Computed values

crystal, symmetry, system, functional, remark, result, measured
cubic Ge6SiO8, No. 216, -, MS1, -, calculated lowest direct bandgap 2.971 eV, -
cubic VRb3Se4, No. 217, -, DD-r²SCANH, -, calculated lowest direct bandgap 3.070 eV, -
rhombohedral AlInO3, No. 148, on the lattice of GaAlO3, HSE06 hybrid DFT, -, calculated lowest direct bandgap 5.688 eV, -
Ba2ScLiO4, P4/mmm, -, r²SCAN+D3(BJ)-ATM, -, calculated lowest direct bandgap 2.415 eV, -
trigonal Sr3SSe2, No. 164, "+1% uniaxial strain along [1-100], other dimensions held", HSE06 hybrid DFT, -, "calculated lowest direct bandgap 3.728 eV; E_strain 0.770 meV atom⁻¹; uniaxial stress (+ tensile, − compressive) 0.824 GPa", -
tetragonal RuCaSr2S6, No. 87, -, r2SCAN meta-GGA, -, calculated lowest direct bandgap 0.630 eV, -
monoclinic Mg4SSe3, No. 8, -, revM11, -, calculated lowest direct bandgap 8.511 eV, -
orthorhombic InZnScO4, No. 74, -, evGW0@r²SCAN, -, calculated lowest direct bandgap 4.420 eV, -
trigonal Be2Hg2SSe3, No. 156, on the lattice of Cd2Be2SSe3, GW (G₀W₀@HSE06), -, calculated lowest direct bandgap 1.212 eV, -
In3GaP4, Pmm2, on the lattice of In3GaAs4, mTASK, -, calculated lowest direct bandgap 1.330 eV, "In0.75Ga0.25P (P63mc): band gap 1.6 eV (nanostructure, 10 K, photoluminescence assigned to band-to-band emission)"
rhombohedral Al5InN4As2, No. 146, +2.4% biaxial strain in the (0001) plane, GW (G₀W₀@r²SCAN), -, calculated lowest direct bandgap 2.472 eV, -
rhombohedral Tl3SbSe3, No. 160, on the lattice of Tl3AsSe3, DFT (PBEsol), -, calculated lowest direct bandgap 0.536 eV, -
Sc2HfO5, C2/c, -, PBE0+SOC, -, calculated lowest direct bandgap 6.716 eV, -
trigonal ZrLuSbO6, No. 149, -, HSE06 hybrid DFT, -, calculated lowest direct bandgap 4.900 eV, -
orthorhombic ZnCa3O4, No. 65, -, HSE06 hybrid DFT, -, calculated lowest direct bandgap 4.614 eV, -
tetragonal PbSiO4, No. 82, -, HSE06 hybrid DFT, -, calculated lowest direct bandgap 4.079 eV, -
Ag2ZnPbS4, I-4, -, HSE06 hybrid DFT, -, calculated lowest direct bandgap 0.800 eV, -
trigonal HgPbSeTe, No. 156, on the lattice of CdHgSeTe, TASK, "doubtful: a control may not isolate what it is meant to, or may not be quite as described", calculated lowest direct bandgap 0.636 eV, -
trigonal GeSi2, No. 164, at 1.5 GPa, HSE06 hybrid DFT, -, calculated lowest direct bandgap 2.014 eV, -
rhombohedral Al2GaInN4, No. 160, "-3.6% biaxial strain in the (0001) plane, other dimensions held", DFT-LDA, -, calculated lowest direct bandgap 1.079 eV, -
MgS2, Pa-3, +1% biaxial strain in the (001) plane, GW (G₀W₀@r²SCAN), -, calculated lowest direct bandgap 4.475 eV, -
TiAs2S6, R3, +0.75% biaxial strain in the (0001) plane, r²SCANh+SOC, -, calculated lowest direct bandgap 2.252 eV, -
tetragonal BeSe, No. 129, +0.5% uniaxial strain along [100], AK13, -, calculated lowest direct bandgap 4.068 eV, "unstrained BeSe (zincblende, F-43m): smallest direct gap 5.5 eV (direct gap at zone centre)"
monoclinic TlRbTeSe4, No. 8, -, HSE06 hybrid DFT, -, calculated lowest direct bandgap 1.592 eV, -